Calculated properties

Q: What does BEEF-vdW give for In4Sb3P (space group Cm, #8)?
A: The average volume per atom is 34.6 Å^3/atom.

Task: estimate the PET-MAD-S 1.6 (machine-learned potential) result for MgLaY (space group Cmcm).
Answer: average volume per atom 31.3 Å^3/atom

Q: What does DFT (PBEsol) give for Rb2K3AgO2Te (space group Pmm2, #25) (+2% isotropic strain within the (100) plane)?
A: The average volume per atom is 31.7 Å^3/atom.

Task: estimate the r2SCAN+rVV10 result for Mn2Mo intermetallic (space group I4/mmm, #139) (remark: doubtful).
Answer: average volume per atom 14.3 Å^3/atom

In experiments on SbAsO4 (P21/m), the volume is 14.65 Å³/atom (diffraction).
Task: estimate the DFT-LDA result for SbAsO4 (space group I4_1/a, #88).
Answer: average volume per atom 11.7 Å^3/atom

Experimentally, FeCr2S4 (Fd-3m) at ambient pressure has a volume of 17.85 Å³/atom (diffraction).
Task: estimate the HSE03 result for the iron chromium sulfide FeCr2S4 (space group C2/m, #12) (at 3 GPa).
Answer: average volume per atom 13.1 Å^3/atom

Q: What does PET-OMAD-S (machine-learned potential) give for Al3NSb2 (space group I-4m2, #119)?
A: The average volume per atom is 20.9 Å^3/atom.

Task: estimate the DFT-LDA result for Sr2TeBr2 (space group R-3m) (+0.75% uniaxial strain along [0001]).
Answer: average volume per atom 34.6 Å^3/atom

Q: What does DFT (PBEsol) give for In4P3As (space group R-3m, #166)?
A: The average volume per atom is 20.9 Å^3/atom.

Q: What does DFT (r2SCAN) give for Zr6CN5 (space group P-31m, #162)?
A: The average volume per atom is 12.2 Å^3/atom.

Task: estimate the Hartree-Fock result for B5N2As3 (space group Imm2, #44).
Answer: average volume per atom 10.4 Å^3/atom

Q: What does DFT (PBEsol) give for the magnesium hafnium oxide MgHf2O5 (space group Cmcm, #63)?
A: The average volume per atom is 13.2 Å^3/atom.